[MACE-MPA-0+D3(BJ) (machine-learned potential)] AgClH₂O (space group No. 63): average volume per atom = 14 Å³ per atom
[MACE-MPA-0 (machine-learned potential)] vacancy-ordered double perovskite Cl₆Cs₂Sn (space group No. 225): average volume per atom = 35 Å³ per atom [experiment: volume 30.78 Å³/atom (diffraction)]
[vdW-DF-cx] BiCl₂CuTe (space group No. 63): average volume per atom = 25 Å³ per atom
[AM05] CHf₃N₂ (space group No. 12), under biaxial strain of -2% in the (001) plane: average volume per atom = 11 Å³ per atom
[r2SCAN meta-GGA] AlCdInO₄ (space group No. 160), pressurized to 7.5 GPa: average volume per atom = 12 Å³ per atom
[r2SCAN+rVV10] C₂HfZr (space group No. 123): average volume per atom = 13 Å³ per atom
[PET-OMat-S+D3(BJ) (machine-learned potential)] BiNbBr8 (space group C2/m), -1.5% biaxial strain in the (001) plane: average volume per atom = 32 Å³ per atom
[PET-OMAD-S (machine-learned potential)] ScInAl2N4 (space group I-4), -1.2% uniaxial strain along [001]: average volume per atom = 12 Å³ per atom
[MACE-MPA-0 (machine-learned potential)] CGe₂Si (space group No. 160): average volume per atom = 16 Å³ per atom
[PET-OMat-S (machine-learned potential)] AlMo₆Ti (space group No. 200), under uniaxial strain of -1.5% in the [111] direction: average volume per atom = 16 Å³ per atom
[r2SCAN meta-GGA] C₂N₂VZr₃ (space group No. 160): average volume per atom = 12 Å³ per atom
[DFT-LDA] Sc₂Te₃ (space group No. 166): average volume per atom = 27 Å³ per atom [experiment: Sc2Te3 (Fddd): volume 29.41 Å³/atom (298 K, diffraction)]